DFT results

iron monoboride, slab cut parallel to the (001) plane, approx. thickness 7 Å, P instead of the outermost B / DFT-PBEsol / work function 5.0 eV
Sn2SSe3 in Pm / DFT-HSE06 / computed band gap 1.2 eV
WRuSi in P31m, Al on the Si site (3-fold site), on 1 of 9 sublattice sites / r2SCAN+SOC (remark: doubtful: it includes the strain energy of another functional's geometry) / substitution energy 1.0 eV
TaAg3 in I4/mmm / DFT-PBE / density of states within about 0.4 eV of the Fermi level 0.486 states/eV per atom
B3AlN4 in P3m1, (11-20) surface, 5.4 Å film / DFT-PBEsol / electron affinity 3.1 eV
CsAuSe in Cmcm, neutral Cu interstitial, 24-atom cell / DFT-PBE / largest shift of a host atom 0.672 Å
NbMoS4 in Cm, nanosheet, 2-layer stack / DFT-PBE / density of states within about 0.2 eV of the Fermi level 0.336 states/eV per atom
GeBiSbTe4 in Pm, sheet, 2 layers / DFT-PBE / computed band gap 0.0 eV; vs expt.: bulk GeBiSbTe4 (trigonal, R-3m): band gap 0.2 eV
cubic boron arsenide(1 1 0) surface, d_slab = 16.9 Å / HSE06@PBE / ionization energy 5.4 eV
vanadium disulfide in R-3m / DFT-r2SCAN / density of states within about 0.2 eV of the Fermi level 0.683 states/eV per atom / mean Fermi velocity 3.327 10⁵ m/s
TaNb3P4 in C2 / DFT-PBEsol / energy of mixing from NbP and TaP in the I41md structure -1.226 meV/atom
half-Heusler TiPtSn / DFT-PBEsol / lattice constant a 6.154 Å; vs expt.: a = 6.16 Å (diffraction)